Simulation summary

When C14 HfMn2 is calculated with PBE, the largest atomic magnetic moment is 1.13 μB, the magnetization is 0.32 T, the unsigned degree of spin polarisation at E_F is 40 % and the energy by which FM order is favored over the best competing order is 2 meV per magnetic atom.
We ran r²SCAN+U on Na4Ni5O10 (C2/m) (remark: the magnetic order is undecided) and found that its largest atomic magnetic moment is 1.66 μB, its magnetization is 0.00 T and its energy by which FM order is favored over the best competing order is -1 meV per magnetic atom.
When MnThF6 (Fm-3m) is calculated with r²SCAN+U (remark: the magnetic order is undecided), the largest atomic magnetic moment is 4.28 μB, the magnetization is 0.35 T and the energy by which FM order is favored over the best competing order is 0.0 meV per magnetic atom.
When OsO2F (C2, no. 5) is calculated with r²SCAN+rVV10, the largest atomic magnetic moment is 0.69 μB, the magnetization is 0.00 T and the energy by which FM order is favored over the best competing order is -64.7 meV per magnetic atom.
We ran r2SCAN on HfCrC (P4/nmm) and found that its largest atomic magnetic moment is 2.14 μB, its magnetization is 0.00 T, its unsigned degree of spin polarisation at E_F is 0.0 % and its energy by which FM order is favored over the best competing order is -277.4 meV per magnetic atom.
When the Mn-Ni-Al compound MnNi4Al (Cmcm, no. 63) is calculated with PBE, the largest atomic magnetic moment is 3.11 μB, the magnetization is 0.75 T, the unsigned degree of spin polarisation at E_F is 12 % and the energy by which FM order is favored over the best competing order is 36 meV per magnetic atom.
When K2OsBr6 (potassium osmium bromide) (I4/mmm, no. 139) is calculated with r²SCAN+rVV10, the largest atomic magnetic moment is 1.23 μB and the magnetization is 0.00 T.
When the Y-Mn-Al compound YMn4Al8 (I4/mmm, no. 139) is calculated with PBE, the largest atomic magnetic moment is 1.73 μB, the magnetization is 0.00 T, the unsigned degree of spin polarisation at E_F is 0.0 % and the energy by which FM order is favored over the best competing order is -46 meV per magnetic atom.
We ran r2SCAN on GdCr2GeAs (I4mm, no. 107) and found that its largest atomic magnetic moment is 7.07 μB and its unsigned degree of spin polarisation at E_F is 8 %.
When Fe2InO4 (iron indium oxide) (P1, no. 1) is calculated with r²SCAN+U, the largest atomic magnetic moment is 3.81 μB, the magnetization is 0.00 T and the energy by which FM order is favored over the best competing order is -106 meV per magnetic atom.
We ran r2SCAN on TiMnAs (titanium manganese arsenide) (P4/nmm, no. 129) and found that its largest atomic magnetic moment is 2.49 μB, its magnetization is 0.51 T, its unsigned degree of spin polarisation at E_F is 34 % and its energy by which FM order is favored over the best competing order is 43 meV per magnetic atom.
We ran r²SCAN+U on Mg3V2O5 (magnesium vanadium oxide) (C2/m, no. 12) and found that its largest atomic magnetic moment is 2.19 μB, its magnetization is 0.00 T and its energy by which FM order is favored over the best competing order is -226 meV per magnetic atom.
We ran PBE on the Ti-V-Rh-Ga compound TiVRh4Ga2 (P4/mmm, no. 123) and found that its largest atomic magnetic moment is 1.29 μB, its magnetization is 0.20 T, its unsigned degree of spin polarisation at E_F is 55 % and its energy by which FM order is favored over the best competing order is 11 meV per magnetic atom.
When LiFeF4 (lithium iron fluoride) (Cmmm, no. 65) is calculated with HSE06, the largest atomic magnetic moment is 4.07 μB, the magnetization is 0.00 T and the energy by which FM order is favored over the best competing order is -1 meV per magnetic atom.
When K2MnPdF6 (potassium manganese palladium fluoride) (P4/mmm, no. 123) is calculated with r²SCAN+U, the largest atomic magnetic moment is 4.14 μB, the magnetization is 0.00 T and the energy by which FM order is favored over the best competing order is -147 meV per magnetic atom.
We ran PBE on Lu3AuN (lutetium gold nitride) (Pm-3m, no. 221) and found that its largest atomic magnetic moment is 0.10 μB, its magnetization is 0.11 T, its unsigned degree of spin polarisation at E_F is 43 % and its energy by which FM order is favored over the best competing order is 4 meV per magnetic atom.
We ran r²SCAN+rVV10 on CsVCl2F (Cmcm, no. 63) and found that its largest atomic magnetic moment is 2.11 μB, its magnetization is 0.00 T and its energy by which FM order is favored over the best competing order is -145 meV per magnetic atom.
When TiMn3P2 (titanium manganese phosphide) (Pmn21, no. 31) is calculated with r2SCAN, the largest atomic magnetic moment is 3.45 μB, the magnetization is 0.00 T, the unsigned degree of spin polarisation at E_F is 0.0 % and the energy by which FM order is favored over the best competing order is -53.9 meV per magnetic atom.
As measured, FeBr2 (CdI2-type, P-3m1) has an ordered moment of 4.4 μB (for Fe). As measured, FeBr2 (P-3m1) has a saturation moment per atom of 1.416 μB (in a saturating field, 4.2 K, magnetization above the metamagnetic transition at 3.15 T). When FeBr2 (iron bromide) (Pnnm, no. 58) is calculated with r²SCAN+U+rVV10, the largest atomic magnetic moment is 3.62 μB, the magnetization is 0.00 T and the energy by which FM order is favored over the best competing order is -35.5 meV per magnetic atom.
When CmTlPb2Po4 (I4/mmm, no. 139) is calculated with r2SCAN, the largest atomic magnetic moment is 6.89 μB, the magnetization is 0.00 T and the energy by which FM order is favored over the best competing order is -4 meV per magnetic atom.
When CoMnPN3 (Cc) is calculated with r²SCAN+rVV10, the largest atomic magnetic moment is 3.53 μB, the magnetization is 0.00 T and the energy by which FM order is favored over the best competing order is -326 meV per magnetic atom.
When NiMn2Cr2Se6 (nickel manganese chromium selenide) (R-3, no. 148) is calculated with r2SCAN, the largest atomic magnetic moment is 4.28 μB and the energy by which FM order is favored over the best competing order is -75 meV per magnetic atom.
We ran PBE on EuPtAu (Pnma) and found that its largest atomic magnetic moment is 6.60 μB, its magnetization is 1.18 T, its unsigned degree of spin polarisation at E_F is 83 % and its energy by which FM order is favored over the best competing order is 1 meV per magnetic atom.
We ran PBE on Cs3GdI6 (cesium gadolinium iodide) (R-3, no. 148) and found that its largest atomic magnetic moment is 6.91 μB, its magnetization is 0.13 T and its energy by which FM order is favored over the best competing order is 0.0 meV per magnetic atom.